- BVC2 in P6_3mc, no. 186: DFT-PBEsol lowest q = 0 optical phonon frequency ν_opt (minus sign if imaginary) -52.13 cm⁻¹
- Hf2GeSiO8 in Cmm2, no. 35: MACE-MPA-0 (machine-learned potential) lowest q = 0 optical phonon frequency ν_opt (minus sign if imaginary) 102.0 cm⁻¹
- GeSiN2O in P2_1, no. 4, +1.5% (010) biaxial strain, out-of-plane dimension fixed: DFT-PBEsol lowest q = 0 optical phonon frequency ν_opt (minus sign if imaginary) 156.1 cm⁻¹, mean clamped-ion dielectric constant 3.705, n_avg (long-wavelength limit, mean over directions) 1.925
- TiZrHf2O8 in C222, no. 21: PET-MAD-S 1.6+D3(BJ) (machine-learned potential) lowest q = 0 optical phonon frequency ν_opt (minus sign if imaginary) 88.64 cm⁻¹
- Cu2AuAl in Fm-3m: EAM (force field) lowest q = 0 optical phonon frequency ν_opt (minus sign if imaginary) 145.1 cm⁻¹
- beta-quartz GeO2: DFT-PBE lowest q = 0 optical phonon frequency ν_opt (minus sign if imaginary) -108.9 cm⁻¹, mean clamped-ion dielectric constant 2.804, n_avg (long-wavelength limit, mean over directions) 1.675, refractive index difference n_e − n_o 0.012; vs observed: GeO2 (P42/mnm): electronic permittivity 4.4 (along c); GeO2 (amorphous): refractive index 1.62; GeO2 (hexagonal, P3121): size of the birefringence 0.04
- D019 Cd3Mg: DFT-PBE lowest q = 0 optical phonon frequency ν_opt (minus sign if imaginary) 51.56 cm⁻¹
- GaCr3B4 in Pmmm, no. 47: PET-OMat-S (machine-learned potential) lowest q = 0 optical phonon frequency ν_opt (minus sign if imaginary) 129.0 cm⁻¹